Calculated properties

hexagonal Li₆CS (space group P6̄m2, #187)
functional: PBEsol
remark: doubtful
lattice parameter along the a axis: 3.970 Å
c-axis length: 7.172 Å
mean nearest-neighbour (NN) spacing: 2.167 Å
longest C bond length in the first coordination shell: 2.525 Å

orthorhombic TiWGe₂Si₂ (space group Amm2, #38)
functional: r²SCAN
formation energy from the elements: -0.19 eV atom⁻¹

B20 CoSi
functional: PBEsol
lattice parameter along the a axis: 4.386 Å
mass per unit volume: 6.849 g/cm3
mean nearest-neighbour (NN) spacing: 2.298 Å
expt.: a = 4.447 Å (FeSi type (B20), X-ray diffraction), density 6.6 g/cm³ (cubic)

VZn2Al (space group P4/mmm)
functional: PET-MAD-S 1.6 (machine-learned potential)
remark: without LO-TO splitting
highest Γ-point phonon frequency: 350 cm⁻¹

tetragonal Sr₂HfSnO₆ (space group P4/mmm, #123)
functional: MACE-MPA-0+D3(BJ) (machine-learned potential)
V/N: 13.8 Å³ per atom

defect chalcopyrite CdGa2Te4 (space group I-4)
functional: PBE0
calculated band gap Eg: 2.40 eV

hexagonal TaNb₆N₇ (space group P6̄m2, #187), biaxially strained by +1.2% in the (0001) plane
functional: MACE-MPA-0 (machine-learned potential)
V/N: 11.1 Å³ per atom

rhombohedral Li₂Mn₃RhO₈ (space group R3̄m, #166)
functional: r²SCAN
calculated gap between occupied and unoccupied bands at the sampled k-points (may overestimate the band gap, reported as 0 below 0.1 eV): 0.00 eV

Sr2RuSnO6 (space group I4/m), at 10 GPa
functional: PBEsol
total magnetic moment per atom: 0.20 μB/atom

monoclinic ordered AgCl₀.₈Br₀.₂ (space group C2/m, #12), biaxially strained by +3% in the (001) plane
functional: PBEsol
V/N: 21.0 Å³ per atom

zinc-blende SiC
functional: PBE
remark: without LO-TO splitting
highest Γ-point phonon frequency: 777 cm⁻¹
expt.: highest zone-centre phonon 797.5 cm⁻¹ (3C (zinc blende), 292 K, FTIR reflectance)

monoclinic ordered In₀.₁₂₅Ga₀.₈₇₅Se₀.₅S₀.₅ (space group Cm, #8), +2% strain applied along the [010] axis
functional: PBE+D3(BJ)
lattice parameter along the a axis: 32.22 Å
b: 3.781 Å
c-axis length: 6.397 Å
mass per unit volume: 4.551 g/cm3
mean nearest-neighbour (NN) spacing: 2.411 Å
min. Se–1NN distance: 2.443 Å

MnPd6Ni5 (space group P4/mmm)
functional: PBE
mass per unit volume: 10.09 g/cm3
mean nearest-neighbour (NN) spacing: 2.636 Å
lattice parameter along the a axis: 2.748 Å
c-axis length: 21.51 Å
mean Pd-site bond distance (CN = 12): 2.679 Å

rhombohedral LiZn (space group R3̄m, #166), under an applied pressure of 3 GPa
functional: PBEsol
volumetric strain: -5.814 %

monoclinic ordered PtGe₀.₂₅Si₀.₇₅ (space group Pm, #6), -1.5% axial strain along [010] at fixed cross-section
functional: WC
density of states within about 0.2 eV of the Fermi energy: 0.228 states/eV per atom

Al2PAs (space group R3m), at 6 GPa
functional: PET-OMAD-S (machine-learned potential)
V/N: 20.2 Å³ per atom

Co3NiAl2 (space group Amm2)
functional: PBEsol
lattice parameter along the a axis: 3.903 Å
b: 2.885 Å
c-axis length: 11.92 Å
mass per unit volume: 7.160 g/cm3
mean nearest-neighbour (NN) spacing: 2.424 Å

monoclinic CoCu₂Pd₃In₆ (space group P2/m, #10)
functional: r²SCAN
density of states within about 0.4 eV of the Fermi energy: 0.431 states/eV per atom
spin polarization P close to the Fermi level: -19.66 %
maximum atom-resolved spin moment: 1.331 Bohr magnetons

rock-salt GaN
functional: LDA
ν_VRH: 0.218
polycrystalline longitudinal sound velocity: 8.101 km/s
polycrystalline transverse sound velocity: 4.866 km/s
θD from the mean sound velocity: 762.0 K
expt.: GaN (P63mc): Poisson's ratio 0.183 (298 K), longitudinal speed of sound 7.8 km/s (from the single-crystal elastic constants), transverse speed of sound 4.444 km/s (single crystal, average of measured single-crystal elastic constants); GaN (wurtzite, P63mc): Debye temperature 600 K

rhombohedral Bi₂MnFeO₆ (space group R3, #146), biaxially strained by +3% in the (0001) plane
functional: LAK
total magnetic moment per atom: 0.75 μB/atom

rutile TiO₂ (space group P4₂/mnm, #136), +1% strain applied along the [001] axis
functional: HSE06
calculated band gap Eg: 3.37 eV
expt.: unstrained TiO2 (rutile, P42/mnm): band gap 3.05 eV (crystalline)

rhombohedral NaInSe₂ (space group R3̄m, #166), +2.4% strain applied along the [11̄00] axis
functional: HSE06@PBE
calculated smallest direct gap: 1.965 eV

CaF2-type CoSi₂, biaxially strained by -1.5% in the (111) plane
functional: LDA
frequency of the lowest Γ-point optical mode (negative values denote imaginary frequencies): 349.8 cm⁻¹

Ni2AgCu (space group Fm-3m)
functional: WC
remark: doubtful
density of states within about 0.2 eV of the Fermi energy: 1.236 states/eV per atom
spin polarization P close to the Fermi level: -39.60 %

PdPb2 (space group I4/mcm), +1.5% biaxial strain in the (001) plane
functional: PBE
V/N: 24.8 Å³ per atom
expt.: unstrained PdPb2 (I4/mcm): volume 22.95 Å³/atom (diffraction)

Rb2Co2As2O7 (space group Imm2)
functional: r²SCAN
total magnetic moment per atom: 0.00 μB/atom

orthorhombic In₂Ga₂N₃As (space group Pmm2, #25), +1.5% biaxial strain in (100), no Poisson relaxation
functional: MACE-MPA-0 (machine-learned potential)
total energy per atom referenced to zero strain: 4.963 meV per atom
mean in-plane normal stress in the tension-positive convention: 3.155 GPa

CeRu2Si2 (space group I4/mmm), -1.5% biaxial strain in the (001) plane
functional: PBEsol
lattice parameter along the a axis: 4.092 Å
c-axis length: 9.723 Å
mass per unit volume: 8.127 g/cm3
mean nearest-neighbour (NN) spacing: 2.517 Å
min. Ru–1NN distance: 2.358 Å
longest Ru bond length in the first coordination shell: 2.358 Å
expt.: unstrained CeRu2Si2 (body-centred tetragonal ThCr2Si2 type, I4/mmm): a = 4.197, c = 9.797 Å (diffraction)

cubic diamond (C)
functional: PBE0@PBE
calculated band gap Eg: 5.92 eV
expt.: band gap 5.5 eV (diamond, 298 K)

monoclinic ordered Sn₀.₇₅Ge₀.₂₅O₂ (space group C2/m, #12), -2.4% strain applied along the [010] axis
functional: PET-OMat-S (machine-learned potential)
total energy per atom referenced to zero strain: 6.856 meV per atom
uniaxial tensile stress (negative in compression): -7.788 GPa

monoclinic ordered GeS₀.₅Te₀.₅ (space group Cm, #8), -3% strain applied along the [010] axis
functional: PBEsol
total energy per atom referenced to zero strain: 5.526 meV per atom
uniaxial tensile stress (negative in compression): -2.526 GPa

trigonal YGaAl₂N₄ (space group P3m1, #156), -1% strain applied along the [0001] axis
functional: PBE
remark: without LO-TO splitting
highest Γ-point phonon frequency: 792 cm⁻¹